crystal, space group, system, functional, remark, result, observed
trigonal LaPbSbO6, "P312, #149", at 10 GPa, DFT-r2SCAN, -, static dielectric constant 17, -
tetragonal Zn2AsBr, "I-42d, #122", -, optPBE-vdW, -, volume 26 Å³ per atom, -
rhombohedral Hf2CS, "R3m, #160", -, r²SCAN+SOC, -, formation energy -1.5 eV per atom, -
hexagonal SrCaNI, "P-6m2, #187", -, DFT-r2SCAN, without LO-TO splitting, highest zone-center phonon frequency 443 cm⁻¹, -
SnGeTiO6, P312, -, MACE-MPA-0+D3(BJ) (machine-learned potential), without LO-TO splitting, highest zone-center phonon frequency 711 cm⁻¹, -
ZrRu2Sn, Fm-3m, "+1% biaxial strain in the (001) plane, other dimensions held", DFT-HSE06, without LO-TO splitting, highest zone-center phonon frequency 220 cm⁻¹, -
YScO2S, P4mm, -, SevenNet-l3i5+D3(BJ) (machine-learned potential), -, elastic constant C44 12.96 GPa; Poisson's ratio (Hill average) 0.357, -
BaCu2Ga2, I4/mmm, -, HSEsol, -, density of states within about 0.2 eV of the Fermi level 0.399 states/eV per atom, -
TiAl2, Pmmn, -, HISS, -, volume 16 Å³ per atom, TiAl2 (Cmmm): volume = 16.09 Å³/atom (diffraction)
rhombohedral CaTlSCl, "R3m, #160", -, rVV10, -, volume 28 Å³ per atom, -
AgCu, P4/mmm, -, DFT-HSE06, -, volume 15 Å³ per atom, -
Zr8Si3Ge, P422, -, DFT-HSE06, -, calculated band gap 0.0 eV, -